Relaxed structures from a DFT study of Pt on As's site in As2Se3 (P21/c)

They can include metastable forms and reference structures, such as a clean host or a free molecule. Learned potentials proposed many of the starting structures, and made any amorphous part.

A periodic cell (As23PtSe36, charge +2, net moment 1 μB), relaxed in DD-RSH-CAM with forces of up to 0.13 eV/Å left:
60
Lattice="0 9.9959 0 0.1042 0 12.0943 12.9675 0 0.0064" pbc="T T T"
As 9.225 3.662 0.043
As 3.745 6.792 0.189
As 8.002 6.832 0.192
As 12.595 6.486 0.412
Se 12.974 8.728 1.097
Se 1.702 1.952 1.248
Se 8.789 8.828 1.21
Se 4.356 8.864 1.188
Se 6.35 2.114 1.448
Se 10.612 2.245 1.451
Se 6.496 6.016 1.888
Se 10.904 5.857 2.033
Se 2.28 6.011 1.966
As 1.607 8.144 2.841
As 10.334 8.034 2.886
As 5.915 8.124 2.87
As 0.494 2.965 3.114
As 5.052 3.073 3.275
As 9.218 3.102 3.267
Se 12.934 0.825 4.055
Se 8.601 0.933 4.1
Se 4.513 0.952 4.258
Se 0.279 7.074 4.586
Se 4.558 7.107 4.606
Se 8.947 7.065 4.636
Se 2.148 3.705 4.725
Se 6.628 3.818 4.943
Se 10.805 3.647 4.997
As 11.357 1.46 5.759
As 2.841 1.72 5.842
As 7.247 1.713 5.916
As 1.641 8.228 6.249
As 10.4 8.173 6.249
As 5.948 8.272 6.234
Se 2.326 6.144 7.204
Se 11.021 6.079 7.224
Se 6.634 6.245 7.27
Se 4.165 2.934 7.488
Se 12.593 2.51 7.567
Se 8.69 3.037 7.648
Se 8.884 9.08 7.92
Se 0.123 8.925 8.037
Se 4.42 9.031 7.955
As 12.728 6.684 8.797
As 3.839 6.917 8.93
As 8.162 7.036 8.939
Pt 10.693 2.206 9.062
As 2.839 1.902 9.223
As 7.122 2.111 9.298
Se 2.108 3.978 10.18
Se 6.485 4.172 10.288
Se 10.717 4.551 10.314
Se 12.485 1.355 10.478
Se 2.413 7.899 10.641
Se 11.083 7.054 10.715
Se 6.787 8.062 10.656
Se 9.046 1.629 10.76
Se 4.431 1.226 10.898
As 0.454 3.207 11.762
As 4.965 3.274 11.98

A periodic cell (As23PtSe36, charge +1), relaxed in DD-RSH-CAM:
60
Lattice="0 9.9959 0 0.1042 0 12.0943 12.9675 0 0.0064" pbc="T T T"
As 3.774 6.789 0.173
As 8.048 6.794 0.184
As 12.584 6.56 0.331
Se 0.039 8.771 1.092
Se 8.793 8.816 1.185
Se 4.415 8.854 1.169
Se 1.73 1.981 1.316
Se 6.304 2.079 1.455
Se 10.596 2.183 1.493
Se 2.298 6.04 1.947
Se 6.535 5.994 1.883
Se 10.942 5.894 1.984
As 1.633 8.17 2.831
As 10.346 8.05 2.864
As 5.961 8.106 2.859
As 0.493 3.006 3.143
As 9.165 3.107 3.23
As 4.968 3.039 3.259
Se 12.92 0.895 4.129
Se 8.557 0.952 4.117
Se 4.414 0.932 4.261
Se 0.302 7.107 4.574
Se 4.587 7.1 4.587
Se 8.969 7.071 4.61
Se 2.147 3.74 4.75
Se 10.714 3.718 4.942
Se 6.52 3.798 4.936
As 11.362 1.612 5.845
As 2.767 1.734 5.865
As 7.199 1.72 5.922
As 10.405 8.195 6.231
As 1.656 8.258 6.246
As 5.979 8.257 6.218
Se 11.036 6.108 7.2
Se 2.365 6.173 7.178
Se 6.664 6.22 7.245
Se 4.104 2.915 7.522
Se 12.633 2.706 7.557
Se 8.683 2.963 7.614
Se 4.474 9.045 7.944
Se 8.874 9.076 7.907
Se 0.13 8.959 8.009
As 12.707 6.728 8.811
As 3.871 6.928 8.903
As 8.204 7.005 8.91
Pt 10.844 2.144 9.126
As 2.734 1.921 9.251
As 7.175 2.022 9.284
Se 2.102 4.015 10.219
Se 6.546 4.09 10.279
Se 10.782 4.354 10.287
Se 2.46 7.911 10.623
Se 6.829 8.012 10.638
Se 12.513 1.331 10.69
Se 9.082 1.487 10.737
Se 11.114 7.19 10.658
Se 4.362 1.204 10.887
As 0.471 3.24 11.835
As 4.97 3.239 11.947
As 9.353 3.513 12.078

A periodic cell (As23PtSe36, net moment 1 μB), relaxed in DD-RSH-CAM:
60
Lattice="0 9.9959 0 0.1042 0 12.0943 12.9675 0 0.0064" pbc="T T T"
As 3.75 6.761 0.141
As 12.409 6.775 0.129
As 8.115 6.788 0.154
Se 0.072 8.839 1.129
Se 4.409 8.797 1.184
Se 8.755 8.827 1.188
Se 1.731 2.026 1.323
Se 6.264 2.007 1.483
Se 10.624 2.106 1.533
Se 2.2 5.98 1.828
Se 6.586 5.955 1.84
Se 10.895 5.975 1.853
As 5.971 8.035 2.849
As 1.624 8.085 2.818
As 10.329 8.075 2.853
As 0.503 3.015 3.159
As 9.195 3.048 3.246
As 4.954 2.984 3.288
Se 8.58 0.91 4.174
Se 12.954 0.904 4.159
Se 4.375 0.887 4.287
Se 0.268 7.05 4.546
Se 4.621 7.006 4.581
Se 8.962 7.045 4.578
Se 2.164 3.748 4.767
Se 10.715 3.717 4.964
Se 6.512 3.762 4.953
As 11.416 1.634 5.897
As 2.741 1.731 5.885
As 7.217 1.703 5.96
As 1.665 8.202 6.177
As 6.009 8.185 6.195
As 10.363 8.207 6.197
Se 2.308 6.154 7.211
Se 10.988 6.166 7.245
Se 6.695 6.173 7.268
Se 4.099 2.902 7.531
Se 12.646 2.788 7.585
Se 8.702 2.936 7.644
Se 0.172 9.042 7.884
Se 4.487 9.005 7.888
Se 8.826 9.067 7.878
As 3.862 6.913 8.882
As 8.252 6.981 8.917
As 12.546 6.95 8.903
Pt 10.881 2.138 9.144
As 2.705 1.937 9.263
As 7.204 1.972 9.305
Se 2.109 4.035 10.233
Se 6.581 4.033 10.321
Se 10.648 4.364 10.421
Se 2.496 7.946 10.598
Se 6.842 7.97 10.625
Se 11.156 7.983 10.602
Se 9.109 1.348 10.723
Se 12.564 1.317 10.706
Se 4.333 1.183 10.892
As 0.436 3.264 11.825
As 4.974 3.198 11.966
As 9.31 3.361 12.088

A periodic cell (As23PtSe36, charge -1), relaxed in DD-RSH-CAM with forces of up to 0.11 eV/Å left:
60
Lattice="0 9.9959 0 0.1042 0 12.0943 12.9675 0 0.0064" pbc="T T T"
As 8.095 6.815 0.129
As 12.365 6.783 0.136
As 3.749 6.688 0.154
Se 0.131 8.816 1.142
Se 4.377 8.743 1.176
Se 8.698 8.868 1.158
Se 1.796 1.905 1.501
Se 6.272 1.942 1.472
Se 10.658 2.291 1.504
Se 2.188 5.895 1.825
Se 6.609 5.957 1.839
Se 10.831 6.043 1.862
As 1.625 7.996 2.839
As 5.95 8.028 2.845
As 10.284 8.163 2.831
As 4.828 2.928 3.17
As 0.516 2.998 3.238
As 9.265 3.127 3.28
Se 4.253 0.854 4.218
Se 8.647 0.99 4.185
Se 12.904 0.975 4.388
Se 0.232 7.003 4.555
Se 4.612 6.977 4.57
Se 8.935 7.149 4.571
Se 2.204 3.773 4.798
Se 6.345 3.759 4.84
Se 10.776 3.832 5.007
As 7.058 1.726 5.856
As 2.756 1.761 5.924
As 11.48 1.865 6.189
As 1.646 8.151 6.175
As 5.98 8.177 6.186
As 10.317 8.325 6.199
Se 2.276 6.107 7.234
Se 6.712 6.165 7.227
Se 10.912 6.256 7.224
Se 4.207 2.881 7.518
Se 8.441 2.942 7.459
Se 12.833 3.096 7.754
Se 0.166 9.029 7.86
Se 4.457 8.96 7.891
Se 8.739 9.147 7.851
As 3.857 6.852 8.875
As 8.237 7.037 8.883
As 12.476 6.952 8.905
As 2.743 1.874 9.21
As 7.367 1.856 9.291
Pt 11.355 2.347 9.583
Se 10.299 4.489 10.055
Se 2.203 3.929 10.286
Se 6.601 3.881 10.312
Se 2.498 7.867 10.605
Se 6.794 7.971 10.604
Se 11.132 8.02 10.618
Se 13.046 0.908 10.654
Se 9.357 1.419 10.74
Se 4.315 1.055 10.867
As 0.549 2.914 11.804
As 4.974 3.064 11.928
As 9.273 3.499 11.968

A periodic cell (As23PtSe36, charge -2, net moment 1 μB), relaxed in DD-RSH-CAM:
60
Lattice="0 9.9959 0 0.1042 0 12.0943 12.9675 0 0.0064" pbc="T T T"
As 9.078 3.156 0.017
As 3.76 6.714 0.184
As 8.132 6.803 0.227
As 12.307 6.803 0.186
Se 4.401 8.763 1.201
Se 0.077 8.864 1.152
Se 8.652 8.893 1.239
Se 1.718 2.029 1.292
Se 6.266 1.8 1.446
Se 10.626 2.053 1.548
Se 6.573 5.932 1.887
Se 2.171 5.98 1.862
Se 10.821 6.073 1.942
As 1.595 8.094 2.848
As 5.957 8.014 2.885
As 10.228 8.169 2.921
As 4.88 2.849 3.141
As 0.556 3.072 3.127
As 9.206 2.994 3.262
Se 4.3 0.801 4.217
Se 12.929 0.997 4.156
Se 8.638 0.908 4.304
Se 2.324 3.761 4.644
Se 4.589 7.005 4.613
Se 0.216 7.083 4.572
Se 8.888 7.084 4.614
Se 6.368 3.712 4.83
Se 10.739 3.819 4.898
As 2.725 1.749 5.842
As 7.051 1.712 5.932
As 11.554 1.829 5.99
As 1.59 8.216 6.236
As 6.002 8.158 6.227
As 10.31 8.223 6.212
Se 0.203 3.022 7.23
Se 2.245 6.15 7.235
Se 6.672 6.113 7.246
Se 4.128 2.868 7.495
Se 8.436 2.907 7.518
Se 11.142 5.746 7.591
Se 4.483 8.976 7.923
Se 8.804 8.992 7.892
Se 13.033 9.001 7.92
As 3.845 6.871 8.882
As 8.268 6.871 8.902
Pt 11.719 3.721 9.037
As 12.595 6.883 9.043
As 2.673 2.003 9.249
As 7.176 1.857 9.292
Se 6.501 3.916 10.31
Se 2.383 4.131 10.295
Se 12.496 1.882 10.463
Se 6.831 7.839 10.626
Se 2.526 7.905 10.633
Se 11.157 8.063 10.649
Se 8.926 1.199 10.78
Se 10.371 4.677 10.767
Se 4.259 1.096 10.854
As 0.581 3.448 11.828
As 4.978 3.054 11.98

A periodic cell (As23PtSe36, charge -3), relaxed in DD-RSH-CAM with forces of up to 0.13 eV/Å left:
60
Lattice="0 9.9959 0 0.1042 0 12.0943 12.9675 0 0.0064" pbc="T T T"
As 12.16 6.715 0.02
As 3.702 6.729 0.123
As 8.079 6.825 0.093
Se 12.968 8.733 1.126
Se 4.327 8.764 1.185
Se 8.647 8.873 1.172
Se 6.276 1.977 1.538
Se 2.042 1.843 1.65
Se 10.85 1.637 1.685
Se 2.143 5.864 1.767
Se 6.55 5.959 1.795
Se 10.663 5.953 1.77
As 1.506 7.944 2.797
As 5.932 8.03 2.823
As 10.228 8.074 2.806
As 9.415 2.855 3.202
As 4.858 2.953 3.248
As 0.618 2.898 3.268
Se 8.614 0.887 4.331
Se 4.294 0.914 4.37
Se 0.072 0.91 4.502
Se 0.156 6.959 4.538
Se 8.831 7.115 4.523
Se 4.578 7.029 4.565
Se 6.479 3.813 4.824
Se 10.851 3.712 4.922
Se 2.183 3.835 4.86
As 7.113 1.839 5.982
As 2.752 1.865 6.037
As 10.281 8.384 6.088
As 1.478 8.248 6.169
As 5.949 8.242 6.173
As 11.552 1.806 6.262
Se 10.65 6.276 7.124
Se 2.201 6.197 7.227
Se 6.66 6.23 7.216
Se 4.159 3.057 7.619
Se 8.503 3.053 7.561
Se 12.905 9.093 7.72
Se 12.845 3.116 7.755
Se 8.738 9.209 7.781
Se 4.411 9.039 7.864
As 3.786 6.931 8.841
As 8.227 7.104 8.843
As 12.138 6.682 8.946
As 2.723 1.996 9.305
As 7.194 2.026 9.332
Pt 11.675 2.82 10.035
Se 10.646 4.976 10.037
Se 6.569 4.069 10.421
Se 2.224 4.018 10.461
Se 2.427 7.91 10.595
Se 6.759 8 10.582
Se 11.038 8.14 10.572
Se 0.156 0.996 10.812
Se 8.746 1.077 10.851
Se 4.35 1.158 10.909
As 10.052 2.871 11.826
As 0.645 2.92 12.027
As 4.987 3.156 12.013

A periodic cell (As23PtSe36, charge +3), relaxed in DD-RSH-CAM with forces of up to 0.12 eV/Å left:
60
Lattice="0 9.9959 0 0.1042 0 12.0943 12.9675 0 0.0064" pbc="T T T"
As 9.17 3.713 0.108
As 3.752 6.8 0.171
As 7.973 6.864 0.188
As 12.574 6.433 0.434
Se 12.965 8.669 1.109
Se 1.658 1.936 1.15
Se 8.788 8.835 1.229
Se 4.319 8.868 1.202
Se 10.608 2.244 1.44
Se 6.392 2.13 1.463
Se 2.301 5.963 1.939
Se 6.476 6.029 1.883
Se 10.855 5.812 2.034
As 1.623 8.075 2.837
As 10.303 7.99 2.903
As 5.898 8.132 2.871
As 0.454 2.894 3.101
As 5.101 3.08 3.29
As 9.376 3.093 3.375
Se 12.964 0.725 4.066
Se 8.778 0.924 4.247
Se 4.579 0.947 4.26
Se 0.288 7.001 4.57
Se 8.899 7.021 4.636
Se 4.557 7.104 4.61
Se 2.137 3.651 4.686
Se 6.704 3.814 4.936
Se 11.034 3.569 5.085
As 11.413 1.309 5.775
As 2.907 1.7 5.838
As 7.257 1.716 5.952
As 10.36 8.136 6.232
As 1.66 8.164 6.209
As 5.937 8.287 6.232
Se 2.34 6.109 7.211
Se 10.967 6.058 7.243
Se 6.619 6.268 7.281
Se 4.255 2.958 7.451
Se 8.536 3.164 7.697
Se 12.568 2.664 7.803
Se 4.39 9.046 7.94
Se 8.887 9.099 7.906
Se 0.112 8.861 7.969
As 12.714 6.642 8.783
As 3.84 6.935 8.931
As 8.142 7.075 8.949
Pt 10.444 2.264 9.018
As 2.969 1.936 9.219
As 6.963 2.196 9.338
Se 12.586 1.5 9.879
Se 2.247 4.019 10.194
Se 6.364 4.262 10.331
Se 10.611 4.613 10.344
Se 2.388 7.886 10.635
Se 11.075 7.042 10.738
Se 6.769 8.113 10.66
Se 8.907 1.682 10.793
Se 4.492 1.218 10.927
As 0.521 3.254 11.657
As 4.942 3.278 12.051

A periodic cell (As23PtSe36, charge +1, net moment 2 μB), relaxed in HSE06 with forces of up to 0.14 eV/Å left:
60
Lattice="0 9.9959 0 0.1042 0 12.0943 12.9675 0 0.0064" pbc="T T T"
As 9.164 3.409 0.028
As 3.75 6.755 0.133
As 8.111 6.798 0.148
As 12.426 6.766 0.128
Se 0.083 8.828 1.124
Se 4.404 8.787 1.187
Se 8.761 8.828 1.195
Se 1.704 2.036 1.294
Se 6.263 1.997 1.494
Se 10.616 2.138 1.527
Se 2.203 5.968 1.823
Se 6.586 5.955 1.834
Se 10.904 5.965 1.848
As 1.635 8.071 2.815
As 10.347 8.064 2.846
As 5.967 8.027 2.852
As 0.487 3.018 3.149
As 4.98 2.996 3.304
As 9.189 3.062 3.268
Se 12.935 0.873 4.095
Se 8.613 0.906 4.171
Se 4.391 0.893 4.288
Se 0.268 7.042 4.543
Se 4.619 6.993 4.582
Se 8.979 7.029 4.575
Se 2.139 3.738 4.776
Se 10.733 3.681 5.016
Se 6.548 3.755 4.977
As 11.363 1.517 5.799
As 2.772 1.729 5.888
As 7.23 1.676 5.964
As 1.68 8.188 6.166
As 6.005 8.18 6.192
As 10.378 8.177 6.199
Se 2.313 6.145 7.21
Se 6.694 6.175 7.273
Se 11.004 6.156 7.284
Se 4.138 2.913 7.522
Se 12.574 2.582 7.609
Se 8.68 2.96 7.691
Se 0.197 9.045 7.883
Se 4.481 9.007 7.883
Se 8.848 9.072 7.87
As 3.866 6.916 8.882
As 8.244 6.997 8.92
As 12.566 6.969 8.927
Pt 10.733 2.184 9.117
As 2.771 1.929 9.258
As 7.123 1.981 9.322
Se 2.1 4.022 10.207
Se 6.54 4.046 10.335
Se 10.583 4.412 10.439
Se 12.507 1.362 10.611
Se 2.497 7.952 10.596
Se 6.836 7.992 10.627
Se 11.162 7.989 10.616
Se 9.054 1.382 10.739
Se 4.349 1.175 10.919
As 0.426 3.289 11.799
As 4.957 3.206 11.999

A periodic cell (As23PtSe36, charge +1), relaxed in HSE06:
60
Lattice="0 9.9959 0 0.1042 0 12.0943 12.9675 0 0.0064" pbc="T T T"
As 9.17 3.396 0.023
As 3.759 6.77 0.135
As 8.087 6.785 0.143
As 12.502 6.725 0.18
Se 0.078 8.829 1.128
Se 4.415 8.804 1.181
Se 8.781 8.806 1.173
Se 1.709 2.036 1.339
Se 6.29 2.027 1.479
Se 10.569 2.144 1.537
Se 6.567 5.946 1.831
Se 10.939 5.928 1.867
Se 2.233 5.988 1.85
As 5.976 8.033 2.844
As 10.35 8.038 2.84
As 1.645 8.097 2.828
As 0.482 3.032 3.19
As 4.959 3.005 3.284
As 9.127 3.086 3.263
Se 8.559 0.916 4.149
Se 12.909 0.912 4.167
Se 4.409 0.894 4.285
Se 0.285 7.043 4.543
Se 4.616 7.005 4.57
Se 8.974 7.03 4.571
Se 2.163 3.733 4.784
Se 10.677 3.742 4.962
Se 6.498 3.771 4.971
As 11.338 1.639 5.867
As 2.765 1.712 5.885
As 7.173 1.677 5.931
As 1.672 8.204 6.182
As 5.997 8.195 6.183
As 10.398 8.182 6.181
Se 2.334 6.147 7.192
Se 11.012 6.141 7.234
Se 6.696 6.188 7.257
Se 4.107 2.891 7.546
Se 12.592 2.759 7.591
Se 8.649 2.929 7.646
Se 0.172 9.011 7.91
Se 4.482 9.017 7.884
Se 8.861 9.075 7.855
As 3.869 6.921 8.877
As 12.62 6.875 8.872
As 8.244 7.006 8.903
Pt 10.814 2.157 9.159
As 2.717 1.925 9.28
As 7.11 1.979 9.29
Se 2.128 4.036 10.237
Se 6.538 4.053 10.3
Se 10.657 4.259 10.34
Se 11.16 7.757 10.609
Se 2.489 7.946 10.593
Se 6.849 8.008 10.617
Se 9.033 1.39 10.725
Se 12.489 1.383 10.751
Se 4.333 1.189 10.92
As 0.477 3.314 11.854
As 4.969 3.217 11.981

A periodic cell (As23PtSe36, charge +1, net moment 2 μB), relaxed in DD-RSH-CAM with forces of up to 0.11 eV/Å left:
60
Lattice="0 9.9959 0 0.1042 0 12.0943 12.9675 0 0.0064" pbc="T T T"
As 9.162 3.414 0.024
As 3.751 6.757 0.135
As 12.426 6.768 0.132
As 8.11 6.801 0.152
Se 0.083 8.831 1.126
Se 4.402 8.789 1.19
Se 8.761 8.834 1.193
Se 1.703 2.033 1.292
Se 6.263 1.997 1.491
Se 10.615 2.14 1.524
Se 2.204 5.971 1.824
Se 6.584 5.954 1.835
Se 10.906 5.965 1.851
As 1.633 8.072 2.817
As 10.344 8.064 2.846
As 5.966 8.027 2.852
As 0.488 3.018 3.147
As 4.979 2.996 3.299
As 9.191 3.062 3.267
Se 12.935 0.878 4.101
Se 8.612 0.912 4.174
Se 4.388 0.895 4.284
Se 0.269 7.041 4.545
Se 4.619 6.991 4.582
Se 8.981 7.027 4.577
Se 2.141 3.739 4.771
Se 10.731 3.68 5.015
Se 6.545 3.758 4.971
As 11.365 1.522 5.806
As 2.772 1.732 5.886
As 7.222 1.679 5.963
As 1.679 8.186 6.169
As 6.004 8.178 6.193
As 10.378 8.175 6.201
Se 2.312 6.142 7.212
Se 6.694 6.174 7.275
Se 11.003 6.153 7.284
Se 4.139 2.915 7.519
Se 12.581 2.59 7.61
Se 8.675 2.954 7.683
Se 0.197 9.044 7.886
Se 4.482 9.006 7.884
Se 8.846 9.071 7.87
As 3.864 6.916 8.883
As 8.243 6.997 8.921
As 12.563 6.969 8.927
Pt 10.734 2.175 9.129
As 2.778 1.927 9.254
As 7.131 1.979 9.323
Se 2.094 4.015 10.205
Se 6.54 4.045 10.33
Se 10.585 4.413 10.439
Se 12.516 1.356 10.598
Se 2.498 7.954 10.597
Se 6.838 7.993 10.629
Se 11.164 7.99 10.618
Se 9.053 1.379 10.748
Se 4.351 1.174 10.918
As 0.422 3.283 11.797
As 4.96 3.205 11.995

A periodic cell (As23PtSe36, charge +1), relaxed in DD-RSH-CAM:
60
Lattice="0 9.9959 0 0.1042 0 12.0943 12.9675 0 0.0064" pbc="T T T"
As 9.176 3.393 0.016
As 3.76 6.772 0.135
As 8.086 6.785 0.144
As 12.505 6.726 0.181
Se 0.076 8.829 1.131
Se 4.414 8.805 1.182
Se 8.78 8.808 1.173
Se 1.706 2.031 1.343
Se 6.291 2.028 1.477
Se 10.57 2.143 1.537
Se 6.565 5.948 1.831
Se 10.942 5.929 1.868
Se 2.233 5.992 1.851
As 5.973 8.034 2.846
As 10.346 8.038 2.84
As 1.645 8.099 2.831
As 0.481 3.03 3.192
As 4.954 3.005 3.277
As 9.132 3.084 3.264
Se 8.562 0.917 4.15
Se 12.908 0.914 4.175
Se 4.404 0.895 4.281
Se 0.286 7.044 4.545
Se 4.615 7.005 4.571
Se 8.975 7.028 4.574
Se 2.162 3.736 4.783
Se 10.678 3.746 4.963
Se 6.492 3.773 4.961
As 11.341 1.647 5.875
As 2.765 1.715 5.884
As 7.168 1.682 5.925
As 1.672 8.203 6.185
As 5.996 8.194 6.184
As 10.395 8.184 6.183
Se 2.335 6.146 7.193
Se 11.012 6.144 7.235
Se 6.694 6.186 7.256
Se 4.106 2.894 7.545
Se 12.594 2.772 7.593
Se 8.637 2.932 7.635
Se 0.173 9.01 7.912
Se 4.482 9.015 7.886
Se 8.857 9.073 7.857
As 3.869 6.92 8.878
As 12.619 6.874 8.872
As 8.24 7.003 8.903
Pt 10.823 2.154 9.164
As 2.718 1.924 9.277
As 7.115 1.976 9.286
Se 2.127 4.035 10.237
Se 6.538 4.05 10.295
Se 10.671 4.253 10.338
Se 11.16 7.752 10.61
Se 2.49 7.947 10.594
Se 6.849 8.007 10.618
Se 9.034 1.384 10.725
Se 12.494 1.381 10.749
Se 4.332 1.189 10.919
As 0.478 3.31 11.854
As 4.972 3.216 11.978
